{"formula": "ThAl4C4 (thorium aluminum carbide)", "sg": "No. 87", "xc": "HSE06 with spin–orbit coupling", "intrinsic conductivity normalised by the relaxation time τ at 300 K [×10¹⁸ per Ω m s]": 0.0028, "intrinsic conductivity normalised by the relaxation time τ at 600 K [×10¹⁸ per Ω m s]": 0.25, "intrinsic conductivity normalised by the relaxation time τ at 900 K [×10¹⁸ per Ω m s]": 1.5}
{"formula": "NiRuSbO6", "sg": "No. 163", "case": "at 300 K", "xc": "r2SCAN+U", "3rd-order/2nd-order force ratio in percent for thermal displacements with classical statistics": 13, "percent of heat-carrying phonon scattering due to four-phonon processes": 5, "Wigner coherence term as a percentage of total κ_L": 3}
{"formula": "Ba(IO3)2", "sg": "C2/c", "case": "electrons", "xc": "r2SCAN with spin–orbit coupling", "Seebeck coefficient at 300 K and a carrier concentration of 1e+18 cm⁻³ [uV/K]": -609, "Seebeck coefficient at 300 K and a carrier concentration of 1e+19 cm⁻³ [uV/K]": -412, "Seebeck coefficient at 300 K and a carrier concentration of 1e+20 cm⁻³ [uV/K]": -222, "Seebeck coefficient at 300 K and a carrier concentration of 1e+21 cm⁻³ [uV/K]": -65}
{"formula": "cubic CsPbF3", "sg": "Pm-3m", "case": "electrons", "xc": "HSE06 with spin–orbit coupling", "Seebeck coefficient at 600 K and a carrier concentration of 1e+18 cm⁻³ [uV/K]": -464, "Seebeck coefficient at 600 K and a carrier concentration of 1e+19 cm⁻³ [uV/K]": -270, "Seebeck coefficient at 600 K and a carrier concentration of 1e+20 cm⁻³ [uV/K]": -106}
{"formula": "intermetallic Th3Bi4", "sg": "No. 220", "xc": "r2SCAN+rVV10", "Th RMS displacement per axis at 0 K [Å]": 0.032, "Bi RMS displacement per axis at 0 K [Å]": 0.032}
{"formula": "Ba2ScAlS5 (barium scandium aluminum sulfide)", "sg": "No. 36", "xc": "r2SCAN+rVV10", "Ba RMS displacement per axis at 298 K [Å]": 0.102, "Sc RMS displacement per axis at 298 K [Å]": 0.093, "Al RMS displacement per axis at 298 K [Å]": 0.098, "S RMS displacement per axis at 298 K [Å]": 0.100}
{"formula": "clinobarylite (BaBe2Si2O7)", "case": "holes", "xc": "HSE06 with spin–orbit coupling", "remark": "The holes are so heavy that they may hop rather than move in bands, which the calculation assumes", "Seebeck coefficient at 900 K and a carrier concentration of 1e+18 cm⁻³ [uV/K]": 866, "Seebeck coefficient at 900 K and a carrier concentration of 1e+19 cm⁻³ [uV/K]": 668, "Seebeck coefficient at 900 K and a carrier concentration of 1e+20 cm⁻³ [uV/K]": 470, "Seebeck coefficient at 900 K and a carrier concentration of 1e+21 cm⁻³ [uV/K]": 272}
{"formula": "monoclinic Ga2S3", "sg": "Cc", "case": "holes", "xc": "r2SCAN with spin–orbit coupling", "Seebeck coefficient at 600 K and a carrier concentration of 1e+18 cm⁻³ [uV/K]": 714, "Seebeck coefficient at 600 K and a carrier concentration of 1e+19 cm⁻³ [uV/K]": 516, "Seebeck coefficient at 600 K and a carrier concentration of 1e+20 cm⁻³ [uV/K]": 320, "Seebeck coefficient at 600 K and a carrier concentration of 1e+21 cm⁻³ [uV/K]": 134}
{"formula": "CrWF6 (chromium tungsten fluoride)", "sg": "No. 148", "case": "at 300 K", "xc": "r2SCAN+U", "3rd-order/2nd-order force ratio in percent for thermal displacements with classical statistics": 18, "percent of heat-carrying phonon scattering due to four-phonon processes": 10, "Wigner coherence term as a percentage of total κ_L": 3}
{"formula": "La2AgGaS5 (lanthanum silver gallium sulfide)", "sg": "No. 36", "case": "holes", "xc": "HSE06 with spin–orbit coupling", "Seebeck coefficient at 900 K and a carrier concentration of 1e+18 cm⁻³ [uV/K]": 810, "Seebeck coefficient at 900 K and a carrier concentration of 1e+19 cm⁻³ [uV/K]": 612, "Seebeck coefficient at 900 K and a carrier concentration of 1e+20 cm⁻³ [uV/K]": 414, "Seebeck coefficient at 900 K and a carrier concentration of 1e+21 cm⁻³ [uV/K]": 219}
{"formula": "LiHoSe2 (lithium holmium selenide)", "sg": "No. 166", "xc": "r2SCAN", "Li RMS displacement per axis at 0 K [Å]": 0.119, "Ho RMS displacement per axis at 0 K [Å]": 0.036, "Se RMS displacement per axis at 0 K [Å]": 0.042}
{"formula": "tetragonal Ru2Ge3", "case": "holes", "xc": "r2SCAN with spin–orbit coupling", "remark": "The undoped crystal's own electrons and holes change the coefficient by 10 μV/K or more up to 10¹⁸ per cm³ at 600 K and up to 10¹⁹ at 900 K, and the second set's often at heavier doping and lower temperature too. Those values hang on the gap, and on giving electrons and holes the same relaxation time. HSE06 gives these bands a gap of 0.78 eV", "Seebeck coefficient at 300 K and a carrier concentration of 1e+18 cm⁻³ [uV/K]": 351, "Seebeck coefficient at 300 K and a carrier concentration of 1e+19 cm⁻³ [uV/K]": 166, "Seebeck coefficient at 300 K and a carrier concentration of 1e+20 cm⁻³ [uV/K]": 47}
{"formula": "intermetallic Co2FeAl", "sg": "No. 123", "xc": "PBEsol", "majority-spin plasma energy [eV]": 4.5, "majority-spin DOS at E_F [per eV per atom]": 0.19, "majority-spin electron–phonon coupling constant λ": 0.13, "spin-resolved λ_tr for the majority channel": 0.13, "plasma frequency of the minority-spin carriers [eV]": 1.6, "minority-spin DOS at E_F [per eV per atom]": 0.069}
{"formula": "Mn2ScInO6", "sg": "R3", "case": "at 300 K", "xc": "r2SCAN+U", "frequency at which the normalised accumulated lattice thermal conductivity reaches 50% [cm^-1]": 68, "frequency at which the normalised accumulated lattice thermal conductivity reaches 90% [cm^-1]": 172}
{"formula": "Y6Al2SiS14", "sg": "No. 143", "xc": "r2SCAN", "average phonon frequency of the Y atoms [cm^-1]": 136, "average phonon frequency of the Al atoms [cm^-1]": 305, "average phonon frequency of the Si atoms [cm^-1]": 398, "average phonon frequency of the S atoms [cm^-1]": 248}
{"formula": "SrBiO2(NO3)", "sg": "No. 8", "xc": "r2SCAN", "lattice vibrational free energy at 50 K [meV per atom]": 77, "lattice vibrational free energy at 100 K [meV per atom]": 74, "lattice vibrational free energy at 200 K [meV per atom]": 59, "lattice vibrational free energy at 298 K [meV per atom]": 37, "lattice vibrational free energy at 600 K [meV per atom]": -64, "lattice vibrational free energy at 1000 K [meV per atom]": -251}
{"formula": "quadruple perovskite PrCu3Fe4O12", "xc": "r2SCAN+U and HSE06", "wavenumber of the highest-lying longitudinal polar phonon [cm^-1]": 645}
{"formula": "ZnZrF6", "sg": "R-3", "case": "at 300 K", "xc": "r2SCAN", "frequency at which the normalised accumulated lattice thermal conductivity reaches 50% [cm^-1]": 61, "frequency at which the normalised accumulated lattice thermal conductivity reaches 90% [cm^-1]": 181}
{"formula": "Sr2FeF7", "sg": "P21/c", "case": "at 300 K", "xc": "r2SCAN+U", "3rd-order/2nd-order force ratio in percent for thermal displacements with classical statistics": 19, "percent of heat-carrying phonon scattering due to four-phonon processes": 9, "Wigner coherence term as a percentage of total κ_L": 37}
{"formula": "Zn2SnGeN4", "sg": "Pmn21", "case": "electrons", "xc": "HSE06 with spin–orbit coupling", "Seebeck coefficient at 600 K and a carrier concentration of 1e+18 cm⁻³ [uV/K]": -361, "Seebeck coefficient at 600 K and a carrier concentration of 1e+19 cm⁻³ [uV/K]": -176, "Seebeck coefficient at 600 K and a carrier concentration of 1e+20 cm⁻³ [uV/K]": -55}
{"formula": "Au2SnS3 (gold tin sulfide)", "sg": "No. 36", "xc": "r2SCAN+rVV10 and r2SCAN", "C11 [GPa]": 21.2, "C12 [GPa]": 17.7, "C13 [GPa]": 15.7, "C22 [GPa]": 45.7, "C23 [GPa]": 30.5, "C33 [GPa]": 40.3}
{"formula": "Ag2BiO3", "sg": "Pnn2", "case": "electrons", "xc": "r2SCAN with spin–orbit coupling", "remark": "The undoped crystal's own electrons and holes change the coefficient by 10 μV/K or more up to 10¹⁹ per cm³ at 900 K, and the second set's often at heavier doping and lower temperature too. Those values, of which some even have their sign reversed, hang on the gap, and on giving electrons and holes the same relaxation time. r2SCAN usually makes a gap too narrow. HSE06 gives these bands a gap of 1.50 eV", "(PF/τ)_max (300 K) [×10¹⁰ W/(m K² s)]": 8.6, "(PF/τ)_max (600 K) [×10¹⁰ W/(m K² s)]": 12, "(PF/τ)_max (900 K) [×10¹⁰ W/(m K² s)]": 13}
{"formula": "Zn3BeSe4 (zinc beryllium selenide)", "sg": "No. 121", "xc": "r2SCAN", "remark": "without LO-TO splitting", "highest phonon wavenumber at q = 0 (without LO–TO splitting) [cm^-1]": 467}
{"formula": "Nb2CP MAX phase", "xc": "r2SCAN", "average phonon frequency of the Nb atoms [cm^-1]": 200, "average phonon frequency of the C atoms [cm^-1]": 556, "average phonon frequency of the P atoms [cm^-1]": 326}
{"formula": "Y2Ti2O5S2", "sg": "I4/mmm", "xc": "r2SCAN", "mean LO phonon frequency ω_LO [meV]": 71}
{"formula": "SnS2", "sg": "Fd-3m", "xc": "r2SCAN", "hull distance [meV per atom]": 0.0, "cohesive energy per atom [eV per atom]": 3.54, "mass density [g/cm3]": 4.27, "E_form (SOC) [eV per atom]": -0.483, "observed": "SnS2 (P-3m1): cohesive energy 3.49 eV per atom (heats of formation), density 4.5 g/cm³ (288 to 298 K), formation enthalpy -40 kcal/mol (298 K)"}
{"formula": "γ-TeO2", "sg": "P212121", "xc": "r2SCAN", "frequency of the most intense Raman mode [cm^-1]": 672, "percentage of the total Raman spectral area in the strongest line": 28, "absolute Raman scattering efficiency of the strongest line [×10⁻⁹ per cm per sr]": 770, "Raman scattering efficiency integrated over the whole spectrum [×10⁻⁹ per cm per sr]": 2700, "mean optical dielectric constant": 4.56, "observed": "TeO2 (alpha, tetragonal paratellurite, P41212): electronic permittivity 5.38 (single crystal, along c, 300 K, FT-IR reflectance)"}
{"formula": "ordered Mg0.8Cd0.2Se", "sg": "No. 156", "case": "free carriers (electrons)", "xc": "HSE06 with spin–orbit coupling", "(PF/τ)_max (300 K) [×10¹⁰ W/(m K² s)]": 1.6, "(PF/τ)_max (600 K) [×10¹⁰ W/(m K² s)]": 3.2, "(PF/τ)_max (900 K) [×10¹⁰ W/(m K² s)]": 4.7}
{"formula": "tetragonal PbTeO3", "xc": "r2SCAN", "Frohlich constant for electrons": 2.95, "conduction-band polaron binding energy [meV]": 105, "electron polaron effective mass [m_0]": 1.3, "Fröhlich coupling constant α for holes": 4.91, "h⁺ polaron binding energy [meV]": 181, "mean LO phonon frequency ω_LO [meV]": 34}
{"formula": "YSiTe3", "sg": "P-31m", "case": "holes", "xc": "r2SCAN with spin–orbit coupling", "remark": "The undoped crystal's own electrons and holes change the coefficient by 10 μV/K or more up to 10¹⁸ per cm³ at 900 K, and the second set's often at heavier doping and lower temperature too. Those values hang on the gap, and on giving electrons and holes the same relaxation time. r2SCAN usually makes a gap too narrow. HSE06 gives these bands a gap of 1.21 eV", "Seebeck coefficient at 300 K and a carrier concentration of 1e+18 cm⁻³ [uV/K]": 504, "Seebeck coefficient at 300 K and a carrier concentration of 1e+19 cm⁻³ [uV/K]": 309, "Seebeck coefficient at 300 K and a carrier concentration of 1e+20 cm⁻³ [uV/K]": 137, "Seebeck coefficient at 300 K and a carrier concentration of 1e+21 cm⁻³ [uV/K]": 55}
{"formula": "PtSnS4", "sg": "P2/m", "case": "at 300 K", "xc": "r2SCAN+rVV10", "a-axis phonon thermal conductivity κ_ph [W/(m·K)]": 36, "lattice thermal conductivity along [010] [W/(m·K)]": 42, "phonon thermal conductivity parallel to c [W/(m·K)]": 2.2}
{"formula": "Ca2GaNbO6 (calcium gallium niobium oxide)", "sg": "No. 12", "case": "free carriers (electrons)", "xc": "r2SCAN with spin–orbit coupling", "Seebeck coefficient at 900 K and a carrier concentration of 1e+18 cm⁻³ [uV/K]": -804, "Seebeck coefficient at 900 K and a carrier concentration of 1e+19 cm⁻³ [uV/K]": -606, "Seebeck coefficient at 900 K and a carrier concentration of 1e+20 cm⁻³ [uV/K]": -409, "Seebeck coefficient at 900 K and a carrier concentration of 1e+21 cm⁻³ [uV/K]": -222}